Simulation summary

| Compound | Symmetry | Case | expt. | Theory | Volume per atom [Å^3/atom] |
|---|---|---|---|---|---|
| PbGe3SSe3 | Cm, no. 8 | -1.5% uniaxial strain along [010] | - | HSE | 24.5 |
| Bi6S2Te7 | C2/m, no. 12 | -4.5% biaxial strain in the (100) plane | - | PET-MAD-S 1.6+D3(BJ) (machine-learned potential) | 33.3 |
| C4H8Cl2N8Zn | P2_1/c, no. 14 | at 3 GPa | C4H8Cl2N8Zn (P21/c) at ambient pressure: volume 12.12 Å³/atom (293 K, diffraction) | rVV10 | 10.2 |
| YPd4Cu2In | R-3m | - | - | PET-OMAD-S (machine-learned potential) | 15.8 |
| HfZr2PtTe8 | P2/m, no. 10 | - | - | SCAN+rVV10 | 29.6 |
| ordered SnS1.5Se0.5 | P3m1, no. 156 | - | - | rev-vdW-DF2 | 23.9 |
| NaAgGa2S4 | I-42m, no. 121 | - | - | MACE-MPA-0 (machine-learned potential) | 22.9 |
| NbRu5Al4 | P4/mmm, no. 123 | at 3 GPa | - | MS-B86bl | 13.7 |